Calculated properties

Task: estimate the BEEF-vdW result for Ir$_{4}$Ni (C2/m) (at p = 8 GPa).
Answer: calculated bandgap energy 0.00 eV

Q: What does PBEsol give for La3CuZn2CdSi2 (Amm2)?
A: The calculated bandgap energy is 0.00 eV.

Task: estimate the mBEEF result for ZnBi2 (P-3m1).
Answer: calculated bandgap energy 0.00 eV

Task: estimate the HSE06 result for Fe$_{3}$Au$_{8}$ (C2/m).
Answer: calculated bandgap energy 0.00 eV

Task: estimate the r2SCAN+SOC result for Au$_{4}$In$_{3}$Sn$_{3}$Sb$_{2}$ (R3m) ((0001) plane strained biaxially by +1%, remaining dimensions unchanged).
Answer: calculated bandgap energy 0.00 eV

Q: What does LDA give for Hf2Co2Ag (P4/mbm)?
A: The calculated bandgap energy is 0.00 eV.

Task: estimate the AM05 result for Zr$_{2}$FeAu (Pmc2$_{1}$).
Answer: calculated bandgap energy 0.00 eV

Task: estimate the HSE06 result for KIn$_{6}$ (Pm-3m).
Answer: calculated bandgap energy 0.00 eV

Task: estimate the rVV10 result for HfTi$_{4}$S$_{10}$ (P-3m1) ((0001) in-plane biaxial strain of -1.5%).
Answer: calculated bandgap energy 0.00 eV

Task: estimate the PBEsol result for Na3PSe4 (Pmn21) (on the lattice of Ag3PSe4).
Answer: calculated bandgap energy 1.21 eV

Q: What does HSE06 give for ZrTi6Sn4 (R-3m) (+2% biaxial strain in the (0001) plane)?
A: The calculated bandgap energy is 0.00 eV.

Q: What does optPBE-vdW give for Ni$_{3}$Co (P6$_{3}$/mmc)?
A: The calculated bandgap energy is 0.00 eV.

Q: What does HSE06+D3 give for Kr (Im-3m)?
A: The calculated bandgap energy is 8.64 eV.
When Kr (Fm-3m) is measured, the band gap is 11.59 eV.

Task: estimate the PBEsol result for Cs$_{2}$SiF$_{6}$ (Fm-3m) (at the lattice parameters of Cs$_{2}$GeF$_{6}$).
Answer: calculated bandgap energy 7.03 eV

Task: estimate the r2SCAN result for ScNbO4 (C2/c).
Answer: calculated bandgap energy 3.77 eV
When ScNbO4 (monoclinic wolframite-type, P2/c) is measured, the band gap is 4.8 eV (powder, UV-vis diffuse reflectance).

Q: What does PBEsol+DMFT give for La$_{2}$CrAlO$_{6}$ (P4/mmm) (remark: not the ground state)?
A: The calculated bandgap energy is 1.99 eV.

Q: What does HSE06 give for La$_{3}$Pd$_{4}$Cu$_{4}$ (Immm) (uniaxial ε_[100] = +1.5%, ε$_{⊥}$ = 0)?
A: The calculated bandgap energy is 0.00 eV.

Task: estimate the r2SCAN result for TaFe$_{4}$Hg (F-43m) (at the lattice parameters of TaFe$_{4}$Zn).
Answer: calculated bandgap energy 0.00 eV

Task: estimate the PBEsol result for NbSn$_{3}$S$_{5}$Se$_{3}$ (Cm) (at p = 0.5 GPa).
Answer: calculated bandgap energy 0.00 eV

Q: What does HSE06 give for WCo$_{3}$Si$_{5}$ (I-4m2) ((001) in-plane biaxial strain of +0.8%)?
A: The calculated bandgap energy is 0.00 eV.

Q: What does PBEsol give for CsMnC$_{3}$N$_{3}$ (Fm-3m) (ε_[111] = -1.5%, uniaxial)?
A: The calculated bandgap energy is 0.00 eV.

Task: estimate the PBEsol+DMFT result for RuCoSi (P4/nmm) (+1.5% biaxial strain in the (001) plane).
Answer: calculated bandgap energy 0.00 eV

Task: estimate the r2SCAN result for Hf$_{3}$Ta$_{3}$Si$_{4}$ (Amm2) (at the lattice parameters of Ti$_{3}$Ta$_{3}$Si$_{4}$).
Answer: calculated bandgap energy 0.00 eV

Task: estimate the HSE06 result for MnO (Cm).
Answer: calculated bandgap energy 1.92 eV
Experiment gives MnO (Fm-3m) a band gap of 3.9 eV.